PBEsol gives VFe3 in I4/mmm (remark: doubtful) a magnetic moment of 1.30 μB/atom.

r2SCAN predicts that fcc iridium has a volume of 14.3 Å³/atom. Experiment gives Ir (Fm-3m) a volume of 14.15 Å³/atom (diffraction).

PBEsol gives SrAgAl in P-62m (remark: without LO-TO splitting) a highest zone-center phonon of 258 cm-1.

r2SCAN predicts that La3Ta2N5O2 in I4/mmm has an electron effective mass of 0.19 m_e.

HSE06 gives VRuGa in P63/mmc a lowest optical phonon at the zone centre (negative if imaginary) of -132.3 cm⁻¹.

SCAN+rVV10 gives Mg2C in Fm-3m (+1% uniaxial strain along [111]) an energy relative to the unstrained cell of 0.634 meV/atom and a uniaxial stress, positive in tension of 1.526 GPa.

r2SCAN gives AgCdHgBSe4 in I-4 (uniaxially strained by +2% along [100]) an energy relative to the unstrained cell of 1.138 meV/atom and a uniaxial stress, positive in tension of 0.779 GPa.

rMS-RPBEl gives UCo4Al in F-43m a volume of 12.7 Å³/atom.

r2SCAN gives MnCo2Ge in Fm-3m (+3% (001) biaxial strain, out-of-plane dimension fixed) a density of states within about 0.2 eV of the Fermi level of 0.388 states/eV per atom, a mean Fermi velocity of 4.814 10⁵ m/s, a spin polarisation near the Fermi level of 56.47 %, a largest spin moment on one atom of 3.351 μB, an orbital moment of the most magnetic element of 0.012 μB and an energy relative to the unstrained cell of 27.62 meV/atom. In the lab, unstrained MnCo2Ge (Fm-3m) shows an ordered moment of 3.25 μB (for Mn, XMCD).

r2SCAN+D3(BJ) predicts that bismuth monosulfide in C2/m (under 3 GPa) has a volume of 23.6 Å³/atom.

N12 gives PbGeSeO6 in P312 (uniaxially strained by -1.5% along [0001]) a volume of 12.6 Å³/atom.

r2SCAN predicts that ordered Ba1.5Sr1.25Ca0.25Mg in C2/m (+2% (010) biaxial strain) has a volume of 50.4 Å³/atom.